First-principles data

According to PBE0, lanthanum lutetium oxide (P-6m2) has a calculated band gap of 3.9 eV. Measurements on LaLuO3 (Pnma) find an optical gap of 5.6 eV (at an unstated temperature, on a single crystal). According to HSEsol, the (001) surface of TaPt2 intermetallic (I4/mmm) (16.8 Å film) has a calculated band gap of 0.0 eV. According to GGA-PBEsol, a thin (100)-oriented layer of CoCu2Al4 intermetallic (about 12 Å thick (on the ordered crystal's own axes), with Mg for the outermost Al) has a calculated band gap of 0.0 eV. At the HISS level, the VMoMnFeAl(11-20) surface (R3m) (6.1 Å film) shows a calculated band gap of 0.0 eV. At the HSE level, a thin (100)-oriented layer of calcium iron carbide (CaFeC) (about 12 Å thick (on the ordered crystal's own axes), with Y for the outermost Ca) shows a calculated band gap of 0.0 eV. At the vdW-DF-C09 level, the ordered Cs0.5Rb0.5SbS2(100) surface (C2) (15.8 Å film) shows a calculated band gap of 1.9 eV. According to AM05, CdSnAsSb (I212121) has a calculated band gap of 0.0 eV. At the HSE level, the (110) surface of Fe5Co2Pt2Ni (P4mm) (7.6 Å film) shows a calculated band gap of 0.0 eV. According to PBEsol+D3(BJ), a 2D sheet of bismuth selenobromide (P6_3mc) (2 layers) has a calculated band gap of 1.2 eV. Measurements on bulk BiSeBr (Pnma) find an optical gap of 1.54 eV (light polarised E perpendicular to c). According to vdW-DF3-opt2, a 2D sheet of SnGeO3 (P2_1/c) (1 layer) has a calculated band gap of 2.3 eV. According to sX-LDA, Sr4SiGeO8 (Pc) has a calculated band gap of 5.5 eV. According to HSE, the (100) surface of Ir8Rh intermetallic (I4/mmm) (16.2 Å film) has a calculated band gap of 0.0 eV. At the HSE level, the (11-20) surface of sodium cadmium arsenide (NaCd4As3) (R-3m) (11.1 Å film) shows a calculated band gap of 0.2 eV. At the DFT-LDA level, the ordered AlP0.6Sb0.4(100) surface (Imm2) (8.1 Å film) shows a calculated band gap of 1.1 eV. According to HSE, thallium hafnium selenide (Tl2HfSe3) (P2_1/m) has a calculated band gap of 1.3 eV. At the rev-vdW-DF2 level, the Ca2AsI(11-20) surface (R-3m) (10.8 Å film) shows a calculated band gap of 1.1 eV. At the HSE level, the anti-ThCr2Si2-type Gd2BiO2(100) surface (7.7 Å film) shows a calculated band gap of 0.0 eV. According to r²SCAN, the (11-20) surface of Pd4Cu3Al2 (P-3m1) (8.4 Å film) has a calculated band gap of 0.0 eV. At the HSE12s level, Ga4AlN2P3 (R3m) shows a calculated band gap of 0.0 eV. According to HSE, Ba2SrGaO (P4/mmm) has a calculated band gap of 0.0 eV. At the optB86b-vdW level, gold tin antimonide (AuSn2Sb) (R-3m) shows a calculated band gap of 0.0 eV. According to HSE03, a 2D sheet of BiSb2Te4 (R-3m) (2 layers) has a calculated band gap of 0.0 eV. According to HSE, the ordered AlP0.2As0.2Sb0.6(010) surface (Imm2) (8.4 Å film) has a calculated band gap of 1.2 eV. At the r2SCAN+D3(BJ) level, the (100) surface of CePdAl3 (I4mm) (6.4 Å film) shows a calculated band gap of 0.0 eV. Experimentally, bulk CePdAl3 (alloy, I4mm) has a band gap of 0 eV (metallic, no gap). According to HISS, CuMoO4 (Cmcm) has a calculated band gap of 4.4 eV. At the v2-sregTM level, the NiAs-type titanium monoselenide(11-20) surface (5.0 Å film) shows a calculated band gap of 0.0 eV. According to LAK, In2CrO6 (I-42m) has a calculated band gap of 2.1 eV. At the HSE level, a thin (10-10)-oriented layer of Mg2Co3Ga intermetallic (about 8 Å thick (on the ordered crystal's own axes), with Fe for the outermost Co) shows a calculated band gap of 0.0 eV. At the HSE level, a (101) film of Mg2Y3Sc (about 14 Å thick ({301} on the underlying tetragonal axes)) shows a calculated band gap of 0.0 eV. According to HSE, Fe4Pt5Ni intermetallic (P4/mmm) has a calculated band gap of 0.0 eV. According to HSE, the ordered Hf0.5Ti0.5Pd2Al(11-20) surface (P-6m2) (10.6 Å film) has a calculated band gap of 0.0 eV. According to HSEsol, the (100) surface of Co3Pt intermetallic (I4/mmm) (9.0 Å film) has a calculated band gap of 0.0 eV.